Simulation summary

At the DFT (r2SCAN) level, a sheet of V2Se (P4/nmm) (3 layers) shows a calculated band gap of 0.0 eV.
According to HSE06+D3, Hf1 Se4 Sn1 (P21/m, monoclinic) has a calculated band gap of 1.3 eV.
At the hybrid DFT (HSE06) level, a thin (001)-oriented layer of Ag1 Al1 Zr1 (film thickness ~11 Å, plane indexed on the ordered lattice, Cu replacing the outermost Ag atoms) shows a calculated band gap of 0.0 eV.
At the HSE12 level, N3 Ru1 Ta2 (P-62m, hexagonal) shows a calculated band gap of 0.0 eV.
According to rVV10, Ca2 Mn3 O16 Re1 (Cm, monoclinic) has a calculated band gap of 1.7 eV.
According to DFT-PBEsol, an Al2 Sc1 Si2(0001) slab (P-3m1, trigonal) (18.5 Å thick film) has a calculated band gap of 0.0 eV.
Experiment gives O15 Sr5 Ta4 (P-3m1) a band gap of 4.75 eV (powder). According to hybrid DFT (HSE06), O15 Sr5 Ta4 (P-3m1, trigonal) has a calculated band gap of 4.5 eV.
At the HISS level, an As1 Ga6 P5(10-10) slab (P31m, trigonal) (17.4 Å thick film) shows a calculated band gap of 2.3 eV.